Computed values

BaPt₂Cu₂Au (Cccm) by SG4 → volume 18.3 Å³ per atom
Ti₃W₄ (R3̄m) by EAM (force field) → volume 16.7 Å³ per atom
AlB2-type MgB2 (P6/mmm) by r2SCAN → volume 9.5 Å³ per atom [measured: volume 9.68 Å³/atom (diffraction)]
Ba3CaO4 (Pm-3m) by SevenNet-0 (machine-learned potential) → volume 20.4 Å³ per atom